Calculations on cubic PtAlSn (space group F-43m, no. 216) with HSE06 yield an atomic volume of 19.4 Å^3/atom.
With PBEsol, we obtain for rhombohedral Ta2CoAl3 (space group R-3m, no. 166) (under 7.5 GPa pressure) a 300 K lattice-scattering resistivity in the basal plane of 34.13 μΩ-cm, a ρph(300 K) along c of 27.71 μΩ-cm, a total EPC strength λ of 0.352 and an electron mean free path λ (300 K) of 4.290 nm.
Calculations on cubic NbOsP (space group F-43m, no. 216) with MACE-MPA-0 (machine-learned potential) yield a polycrystalline longitudinal sound velocity of 5.130 km s⁻¹, an isotropic aggregate VS of 1.682 km s⁻¹ and a θD from the mean sound velocity of 220.2 K.
Calculations on LuTl2InCl6 (space group R3) with PBEsol yield a crystallographic density Dx of 4.722 g/cc, a mean nearest-neighbour (NN) spacing of 2.739 Å, a unit cell dimension a of 7.630 Å and a mean bond length between the Lu site and its 6 nearest neighbours of 2.578 Å.
Calculations on monoclinic K2Pb2S3 (space group C2/m, no. 12) with HISS yield a calculated bandgap energy of 2.05 eV.
With PBEsol, we obtain for trigonal Na6OTe2 (space group P-3m1, no. 164) an ε(0) of 12.5.
Calculations on monoclinic YPbGe (space group Pm, no. 6) with PBEsol yield an atomic volume of 24.0 Å^3/atom.
With PBEsol+SOC, we obtain for Si4GeSn3 (space group Cm) a DOS near EF (about ±0.2 eV) of 0.041 states/eV per atom.
Calculations on Ag2CuZn (space group P4mm) with LDA yield a DOS near EF (about ±0.2 eV) of 0.257 states/eV per atom and an average Fermi velocity of 11.86 10⁵ m/s.
With PET-MAD-S 1.6+D3(BJ) (machine-learned potential), we obtain for tetragonal CO2 (space group P42/mnm, no. 136) (under 2 GPa pressure) (remark: without LO-TO splitting) a highest phonon wavenumber at q = 0 (without LO–TO splitting) of 2291 cm^-1. When CO2 (alpha-CO2 (cubic), Pa-3) is measured, the highest zone-centre phonon is 2344 cm⁻¹ (film, 65 K, infrared transmission spectroscopy).
Calculations on cubic MgCd3O4 (space group P-43m, no. 215) (+1.5% axial strain in the [110] direction) with LDA (remark: without LO-TO splitting) yield a highest phonon wavenumber at q = 0 (without LO–TO splitting) of 515 cm^-1.
Calculations on trigonal LaZnAs (space group P3m1, no. 156) with SevenNet-0 (machine-learned potential) yield a lowest Γ-point phonon frequency excluding acoustic modes (imaginary reported as negative) of 61.04 cm^-1.
With PBEsol+DMFT, we obtain for hexagonal Mn2Pb (space group P63/mmc, no. 194) a long-time d-shell moment in the paramagnet (maximum over sites) of 3.509 μ_B and a largest instantaneous d-shell magnetic moment of 3.656 μ_B.
With PET-OMat-S (machine-learned potential), we obtain for rhombohedral NaBa2AgBr6 (space group R3, no. 146) a C44 of 5.06 GPa, a max. Γ phonon freq. (computed cell) of 137.3 cm^-1, a Poisson's ratio (Hill) of 0.390, a polycrystalline longitudinal sound velocity of 2.307 km s⁻¹, an isotropic aggregate VS of 0.980 km s⁻¹ and a θD from the mean sound velocity of 99.36 K.
With LDA, we obtain for 3C-SiC an atomic volume of 10.2 Å^3/atom. In the lab, SiC (F-43m) shows a volume of 10.35 Å³/atom (diffraction).
With r2SCAN, we obtain for CuAg3 (space group P-6m2) a room-temperature resistivity of 4.3 μΩ-cm.
Calculations on monoclinic AgBiO2 (space group C2/m, no. 12) with PBEsol+U yield a calculated bandgap energy of 1.55 eV.
With PBEsol, we obtain for orthorhombic ZnHg3SSe2Te (space group Pmm2, no. 25) a shear modulus (VRH average) of 16.62 GPa, an E_Hill of 45.06 GPa, a max. Γ phonon freq. (computed cell) of 248.4 cm^-1, a formation energy referenced to the Pmm2 phases of Hg4SSe2Te and Zn4SSe2Te of 6.839 meV per atom, a Poisson's ratio (Hill) of 0.356 and a polycrystalline longitudinal sound velocity of 3.150 km s⁻¹.
With r2SCAN+SOC, we obtain for monoclinic Mg2Cd (space group C2/c, no. 15) an atomic volume of 21.4 Å^3/atom.
With HSE06, we obtain for monoclinic Li2ZnSiS2Se2 (space group C2, no. 5) a calculated bandgap energy of 3.30 eV.
With PBEsol, we obtain for tetragonal Al6PAs5 (space group P-4m2, no. 115) (under 2 GPa pressure) a lowest Γ-point phonon frequency excluding acoustic modes (imaginary reported as negative) of 63.70 cm^-1, a κl,avg (300 K) of 42.27 W/m-K, a κL perpendicular to c at 300 K of 46.66 W/m-K, a lattice thermal conductivity κL along c at 300 K of 33.49 W/m-K and a κl,avg (300 K, no isotope scattering) of 42.27 W/m-K.
With r2SCAN, we obtain for hexagonal Pd2Co3In3 (space group P-62m, no. 189) a crystallographic density Dx of 9.132 g/cc, a mean nearest-neighbour (NN) spacing of 2.552 Å, a unit cell dimension a of 6.339 Å, a cell length c of 3.836 Å and a mean bond length between the Co site and its 12 nearest neighbours of 2.931 Å.
With PBEsol, we obtain for monoclinic MgAgAl4 (space group C2/m, no. 12) (under biaxial strain of +2.4% in the (001) plane) (remark: without LO-TO splitting) a highest phonon wavenumber at q = 0 (without LO–TO splitting) of 318 cm^-1.
With LAK, we obtain for monoclinic Cd2HgSeTe2 (space group C2, no. 5) (remark: doubtful: it includes the strain energy of another functional's geometry) an E_form of -0.37 eV/atom.